Computed values

beta-CN₂Sr in R3̄m, -1.6% biaxial strain in the (0001) plane by GGA-PBEsol → hole mass (harmonic mean over directions) 0.845 m_e, energy relative to the unstrained cell 2.682 meV/atom, mean in-plane stress, positive in tension -1.489 GPa
NaI in Fm-3m, at 2 GPa by GGA-PBEsol → hole mass (harmonic mean over directions) 0.661 m_e, shear modulus (Hill average) 12.05 GPa, Young's modulus (Hill average) 31.42 GPa, elastic constant C11 58.30 GPa, elastic constant C12 10.87 GPa [experiment: NaI (Fm-3m) at ambient pressure: Young's modulus 22 GPa, C11 30.25 GPa, C12 9.12 GPa (single crystal, 300 K); NaI (cubic, Fm-3m) at ambient pressure: shear modulus 8.5 GPa (polycrystal, 293 K)]
LaRu2Si2 in I4/mmm by GGA-PBEsol → resistivity times mean free path, ρλ (along c) 9.078 10⁻¹⁶ Ω m²
half-Heusler NiSnTi, at 2.5 GPa by GGA-PBE → volume 17.2 Å³/atom [experiment: NiSnTi (F-43m) at ambient pressure: volume 17.47 Å³/atom (diffraction)]
Al₄Ba in I4/mmm by RPBE → density of states within about 0.2 eV of the Fermi level 0.266 states/eV per atom
CuAu-ordered AlAs₂Ga, +2.4% biaxial strain in the (110) plane by GGA-PBEsol → strain normal to the (110) plane -2.397 %
In₄P₃Sb in I4̄2m by GGA-PBEsol (remark: doubtful: the gap is so narrow that the bands may be inverted) → hole mass (harmonic mean over directions) 0.054 m_e
fluorite-type SrCl2 in Fm-3m, +3% biaxial strain in the (001) plane, other dimensions held by DFT-LDA (remark: without LO-TO splitting) → highest zone-center phonon 189 cm-1